DFT (r2SCAN) predicts that AlGeKO4 [I-4, #82] has a bulk modulus of 51 GPa.
DFT (r2SCAN) predicts that Al8Cu4Y [I4/mmm, #139] has a bulk modulus of 114 GPa.
DFT (r2SCAN) predicts that C2CdO6Zn [R-3, #148] has a bulk modulus of 121 GPa.
r2SCAN+rVV10 gives F4Pb [I4_1/amd, #141] a bulk modulus of 68 GPa.
DFT (r2SCAN) gives BeCoNiSi [P4_2/mmc, #131] a bulk modulus of 220 GPa.
DFT (r2SCAN) gives Ca2LiN [P-3m1, #164] a bulk modulus of 26 GPa.
DFT (r2SCAN) predicts that Dy5S6 [C2/m] has a bulk modulus of 82 GPa.
DFT (r2SCAN) gives A-type Nd2O3 a bulk modulus of 135 GPa. As measured, Nd2O3 (P-3m1) has a bulk modulus of 136 GPa (powder, high-pressure equation of state).
DFT (r2SCAN) predicts that As2Cu2LiY [P-3m1, #164] has a bulk modulus of 84 GPa.
DFT (r2SCAN) predicts that ThCoB4 [Cmmm] has a bulk modulus of 203 GPa.
r2SCAN+U gives Mg3MoO6 [R3, #146] a bulk modulus of 151 GPa.
DFT (r2SCAN) gives B2Co3Gd [P6/mmm, #191] a bulk modulus of 205 GPa.